Computed values

When trigonal Be2BaP2 in P-3m1, trigonal is calculated with PBE, the V/N is 19 Å^3/atom.
We ran r2SCAN on tetragonal MnLaLiGe2 in I-4m2, tetragonal and found that its V/N is 20 Å^3/atom.
We ran r2SCAN on cubic Ni3MnH in Pm-3m, cubic and found that its V/N is 9 Å^3/atom.
When orthorhombic AsCl5 (arsenic(V) chloride) in Cmm2, orthorhombic is calculated with r2SCAN+D4, the V/N is 30 Å^3/atom.
We ran PBE on triclinic EuBa2I4Br2 in P-1, triclinic and found that its V/N is 54 Å^3/atom.
When monoclinic Sr2H2S3O12 in C2/c, monoclinic is calculated with r2SCAN+rVV10, the V/N is 12 Å^3/atom.
When TlHg3O2F3 in R-3m is calculated with r2SCAN+rVV10, the V/N is 16 Å^3/atom.
When monoclinic MoHfSb4 in Cm, monoclinic is calculated with PBE, the V/N is 23 Å^3/atom.
When orthorhombic KVO3 (potassium vanadium trioxide) in Pbcm, orthorhombic is calculated with r2SCAN, the V/N is 16 Å^3/atom. When it is measured, the volume is 15.87 Å³/atom (diffraction).
We ran r2SCAN on orthorhombic Pb2CdRh3La3 in Amm2, orthorhombic and found that its V/N is 24 Å^3/atom.
When orthorhombic SnPbSe2 in Pmn2_1, orthorhombic is calculated with r2SCANh, the V/N is 29 Å^3/atom.
When cubic HfTl2I6 in Fm-3m, cubic is calculated with PBE, the V/N is 43 Å^3/atom.
When triclinic W3Zn2K2O12 in P1, triclinic is calculated with r2SCAN, the V/N is 16 Å^3/atom.
We ran PBE on orthorhombic ZrCuKSe3 in Cmcm, orthorhombic and found that its V/N is 25 Å^3/atom.
When FeSe in Pnma is calculated with r2SCAN+rVV10, the V/N is 17 Å^3/atom. Experimentally, FeSe (P4/nmm) has a volume of 19.68 Å³/atom (293 K, diffraction).
When cubic Pt4ULa in F-43m, cubic is calculated with PBE, the V/N is 20 Å^3/atom.
When monoclinic RbRhS2O8 in C2/m, monoclinic is calculated with r2SCAN+rVV10, the V/N is 14 Å^3/atom.
We ran r2SCAN on tetragonal CdCuF4 in I4/mcm, tetragonal and found that its V/N is 12 Å^3/atom. Experiment gives it a volume of 12.21 Å³/atom (293 K, diffraction).
We ran PBE+U on hexagonal VCsI3 in P6_3/mmc, hexagonal and found that its V/N is 42 Å^3/atom. As measured, VCsI3 (P63/mmc) has a volume of 38.72 Å³/atom (diffraction).
When rhombohedral LuLiO2 in R-3m, rhombohedral is calculated with PBE, the V/N is 14 Å^3/atom.
We ran r2SCAN on orthorhombic VTaSi in Pnma, orthorhombic and found that its V/N is 14 Å^3/atom.
We ran r2SCAN on trigonal TiGdSbO6 in P312, trigonal and found that its V/N is 13 Å^3/atom.
When half-Heusler PtTiGe is calculated with PBE0, the V/N is 17 Å^3/atom.
We ran r2SCAN on rhombohedral AuYO2 in R-3m, rhombohedral and found that its V/N is 16 Å^3/atom.